First-principles data

rVV10 predicts that NbRh3 (Pm-3m) has an E_form of -0.5 eV/atom. r2SCAN-L predicts that CsCl-type TlI (Pm-3m, No. 221) (remark: without LO-TO splitting) has a highest optical phonon frequency at Γ of 26 cm-1. Experiment gives it a zone-centre TO phonon of 52 cm⁻¹ (CsCl type). vdW-DF-cx predicts that C14 Laves phase TaFe2 has a net magnetic moment μ of 0.1 μB/atom. QSGW gives Li2ZnSnSe4 (Pc) (on the r2SCAN structure) a computed band gap Eg of 3.6 eV. Measurements on it find a band gap of 2.0 eV (monoclinic). SCAN predicts that δ-Y2S3 has a lattice parameter a of 10.188 Å, a b of 4.030 Å, a cell length c of 17.626 Å and a β of 98.65 °. HSE06+D3 predicts that Sr(NO3)2 (Pa-3, No. 205) has a B0 of 36 GPa. As measured, it has a bulk modulus of 33.66 GPa (293 K, from ultrasonic elastic constants). revPBE+D3 predicts that LaNi (Cmcm) has a V/N of 22 Å³/atom. revTPSS predicts that zircon-type YAsO4 (I4_1/amd, No. 141) has a V/N of 13 Å³/atom. Measurements on it find a volume of 12.40 Å³/atom (diffraction). DFT-PBE predicts that FeSi-type PtAl has an E_form of -1.0 eV/atom. As measured, it has a formation enthalpy of -47.95 kcal/mol (298 K). DFT-PBEsol predicts that Heusler Ni2NbGa has a lattice parameter a of 5.910 Å. Experimentally, it has a = 5.956 Å (experimental value quoted from Waki et al.). HSE06+D3 predicts that K2WO4 (C2/m, No. 12) has a V/N of 18 Å³/atom. As measured, it has a volume of 18.36 Å³/atom (diffraction). LAK gives Pd3Si (Pnma, No. 62) an E_form of -0.5 eV/atom. When Pd3Si (Pnma) is measured, the formation enthalpy is -253 kJ/mol (298 K).